| Formula | Symmetry | System | Method | Volume [Å³ per atom] | lab value |
|---|---|---|---|---|---|
| GaMg2P4V | I-4 | (100) in-plane biaxial strain of +1% | r2SCAN | 22.2 | - |
| CrB | Cmcm | - | vdW-DF-C09 | 8.2 | volume = 8.50 Å³/atom (diffraction) |
| double perovskite Ba2ScNbO6 | Fm-3m | -1.6% biaxial strain in the (001) plane | PET-OMat-S+D3(BJ) (machine-learned potential) | 13.9 | - |
| Mg3O4Zn | Pm-3m | uniaxial strain ∥ [110]: +1% | rigid-ion Morse (force field) | 9.5 | - |
| Li7Sn2 | Cmmm | +1.5% uniaxial strain along [010] | PBEsol | 17.4 | unstrained Li7Sn2 (Cmmm): volume = 17.84 Å³/atom (diffraction) |
| NaMnP | P4/nmm | - | PET-OMat-S (machine-learned potential) | 16.7 | - |
| Fe2HfO6Sr | R3 | (0001) in-plane biaxial strain of +2% | PBE | 12.4 | - |
| W3ReO12 | Amm2 | - | PET-OMAD-S (machine-learned potential) | 13.7 | - |
| KNbO3 | Pm-3m | - | RPBE | 13.4 | KNbO3 (P4mm): volume = 12.98 Å³/atom (diffraction) |
| Cs2LiGaCl6 | P4/mmm | - | PBEsol | 25.9 | - |
| PbSiS4 | I-4 | at 1.5 GPa | rev-vdW-DF2 | 24.2 | - |
| GeSi7 | P-43m | - | MACE-MPA-0 (machine-learned potential) | 20.8 | - |